trigonal SbGa₃N₂As₂ (No. 156) by r2SCAN meta-GGA → electronic density of states near the Fermi level (within about 0.2 eV) 0.224 states/eV per atom
tetragonal BeCdGe₂As₄ (No. 82), -1% [001] uniaxial strain by PET-OMat-S (machine-learned potential) → atomic volume 23.2 Å3/atom
rhombohedral NbAgCo₃Ni (No. 160) by DFT-LDA (remark: doubtful) → ΔH_mix relative to NbAgCo₄ (F-43m) and NbAgNi₄ (F-43m) 6.126 meV atom⁻¹
tetragonal AuLiCuPSe₄ (No. 82), +1.5% [001] uniaxial strain by r²SCAN+SOC → calculated lowest direct bandgap 0.701 eV
monoclinic Ba₃Mg₂As₄ (No. 12), at 3 GPa by r²SCAN0 → calculated Eg 0.26 eV
tetragonal BaAuIn₅ (No. 123) by DFT (PBEsol) → electronic density of states near the Fermi level (within about 0.2 eV) 0.447 states/eV per atom, isotropic shear modulus μ (Hill approximation) 22.15 GPa, Hill Young's modulus EH 57.71 GPa, elastic tensor component C11 86.89 GPa, elastic tensor component C12 27.79 GPa, elastic tensor component C13 32.01 GPa
trigonal Ir₂Si₃ (No. 164), same cell size and shape as Co₂Si₃ by DFT (PBEsol) → ρ(300 K) 15.2 μΩ-cm
rhombohedral BaMgAg₂ (No. 166) by DFT (PBEsol) → ΘD (elastic) 193.8 K
scheelite-type BaMoO₄ (No. 88), (001) biaxial strain, ε = -0.75% by r2SCAN meta-GGA → unit-cell parameter a 5.574 Å, cell length c 12.86 Å, mass density 4.943 g cm⁻³, average nearest-neighbor distance 1.935 Å, minimum first-shell coordination distance d_min of Mo 1.771 Å, maximum distance from Mo to its first-shell neighbors 1.771 Å [lab value: unstrained BaMoO4 (H0_4 type, I41/a): a = 5.57, c = 12.79 Å; unstrained BaMoO4 (scheelite, I41/a): density 4.975 g/cm³]
tetragonal CoNiSn₄ (No. 123) by r2SCAN meta-GGA → unit-cell parameter a 4.365 Å, cell length c 6.163 Å, mass density 8.378 g cm⁻³, average nearest-neighbor distance 2.666 Å
monoclinic SrPbCdO₂Br₂ (No. 8) by HSE06 hybrid DFT → atomic volume 23.5 Å3/atom
RbCaH3 (Pm-3m) by DFT (PBEsol) (remark: without LO-TO splitting) → highest Γ-point phonon frequency 1135 cm^-1
orthorhombic Sr₃PdAs₄ (No. 71), (001) plane strained biaxially by +2.4%, remaining dimensions unchanged by r2SCAN meta-GGA → average nearest-neighbor distance 2.796 Å, minimum first-shell coordination distance d_min of Pd 2.534 Å, maximum distance from Pd to its first-shell neighbors 2.534 Å
orthorhombic VRuIrPt (No. 47), same cell size and shape as VFeIrPt by DFT (PBEsol) (remark: without LO-TO splitting) → highest Γ-point phonon frequency 260 cm^-1
orthorhombic TaTi₃Au₂ (No. 38) by HSE06 hybrid DFT → enthalpy of formation -0.25 eV per atom
tetragonal Ga₂AlBN₄ (No. 111), (001) plane strained biaxially by +1.5%, remaining dimensions unchanged by DD-r²SCANH → calculated Eg 4.52 eV
trigonal ScGa₅N₆ (No. 156) by HSE06 hybrid DFT → calculated lowest direct bandgap 3.306 eV, orientationally averaged effective hole mass (harmonic average) 0.731 m₀
VTl2F4 (I4/mmm) by DFT (PBEsol) → electronic density of states near the Fermi level (within about 0.2 eV) 0.505 states/eV per atom, spin polarisation in the vicinity of the Fermi level 73.33 %, isotropic shear modulus μ (Hill approximation) 6.79 GPa, Hill Young's modulus EH 19.44 GPa, elastic tensor component C11 95.53 GPa, elastic tensor component C12 32.52 GPa
orthorhombic CaMgS₂ (No. 63) by DFT (PBEsol) → effective mass of electrons 0.56 m₀
orthorhombic La₄NiIn₃ (No. 25) by HSE06 hybrid DFT → electronic density of states near the Fermi level (within about 0.2 eV) 0.618 states/eV per atom
L12 PtPd₃, (001) plane strained biaxially by -3%, remaining dimensions unchanged by r2SCAN meta-GGA (remark: without LO-TO splitting) → highest Γ-point phonon frequency 251 cm^-1
Cs4CuAu2Ag (Pmm2) by r²SCAN+SOC (remark: doubtful: it includes the strain energy of another functional's geometry) → enthalpy of formation -0.08 eV per atom
TiSn2Se6 (C2/m) by r²SCAN+rVV10 → min. optical phonon freq. at Γ (imag. as negative) -109.8 cm^-1
GdIr2Si2 (I4/mmm), +2% biaxial strain in the (001) plane by DFT (PBEsol) → net magnetization 0.00 μ_B/atom
orthorhombic Na₂GaI₃ (No. 71) by r2SCAN meta-GGA → unit-cell parameter a 4.603 Å, lattice parameter b 6.519 Å, cell length c 13.86 Å, mass density 3.963 g cm⁻³, average nearest-neighbor distance 3.236 Å
monoclinic Ba₂YTaO₆ (No. 12) by MACE-MPA-0 (machine-learned potential) (remark: without LO-TO splitting) → highest Γ-point phonon frequency 770 cm^-1
rhombohedral Sr₂AuAs (No. 160) by r2SCAN meta-GGA → calculated lowest direct bandgap 0.619 eV
monoclinic Ba₂Cu₂Cd₂S₅ (No. 12), -2% [001] uniaxial strain by r2SCAN meta-GGA → calculated Eg 1.49 eV [lab value: unstrained Ba2Cu2Cd2S5 (C2/m): band gap 2.21 eV (UV-vis diffuse reflectance)]
monoclinic AuBi₃O₆ (No. 10) by DFT-LDA (remark: doubtful) → orientationally averaged effective hole mass (harmonic average) 1.324 m₀
Ca3Mg4Ag2La3 (Imm2) by r2SCAN meta-GGA → atomic volume 29.5 Å3/atom
HfSn2O6 (P-31m), -1.2% uniaxial strain along [0001] by LC-ωPBE → calculated lowest direct bandgap 10.61 eV, energy relative to the unstrained structure 0.923 meV atom⁻¹, longitudinal stress in uniaxial tension (+) or compression (−) -2.036 GPa
rhombohedral Sn₃Si₅ (No. 160), at 2 GPa by DFT (PBEsol) → atomic volume 24.4 Å3/atom